Computed values

Compound & Space group & Case & measured & Functional & Remark & Highest-frequency Γ mode without LO–TO splitting [cm^-1] \\
\hline
ordered In$_{0.75}$Ga$_{0.25}$As & No. 160 & under biaxial strain of -0.8% in the (0001) plane & - & DFT-PBEsol & without LO-TO splitting & 248 \\
Co$_{3}$Pt$_{2}$Pd$_{2}$ & No. 139 & - & - & EAM (force field) & doubtful: it relaxed to a cell whose proportions differ from the given one's by over 8%; without LO-TO splitting & 296 \\
ordered InSb$_{0.25}$P$_{0.75}$ & No. 215 & - & - & GFN1-xTB (tight binding) & without LO-TO splitting & 326 \\
CdZn$_{2}$Te$_{3}$ & No. 156 & uniaxial strain ∥ [1-100]: -1% & - & DFT-PBE & without LO-TO splitting & 177 \\
hcp Ru & No. 194 & - & - & DFT-PBE & without LO-TO splitting & 252 \\
cubic Laves phase LaAl$_{2}$ & No. 227 & - & - & PET-MAD-S 1.6 (machine-learned potential) & without LO-TO splitting & 262 \\
In2GaP3 & I-4m2 & -2% biaxial strain in the (110) plane & - & PET-MAD-S 1.6 (machine-learned potential) & without LO-TO splitting & 349 \\
ordered Ta$_{0.5}$Nb$_{0.5}$P & No. 5 & - & - & PET-OMat-S (machine-learned potential) & without LO-TO splitting & 400 \\
wurtzite InSb & P63mc & +2.4% uniaxial strain along [1-100] & unstrained InSb (zincblende, F-43m): highest zone-centre phonon = 179.6 cm⁻¹ (300 K, polarized micro-Raman) & DFT-PBE & without LO-TO splitting & 165 \\
BN & F-43m & +2% biaxial strain in the (001) plane, other dimensions held & unstrained BN (F-43m): highest zone-centre phonon = 1054 cm⁻¹ & DFT-PBE & without LO-TO splitting & 986 \\
WSeTe & - & sheet, +2.4% biaxial strain in its plane & - & Stillinger-Weber (force field) & without LO-TO splitting & 344 \\
GaAl3Sb4 & Amm2 & - & - & PET-MAD-S 1.6 (machine-learned potential) & without LO-TO splitting & 330 \\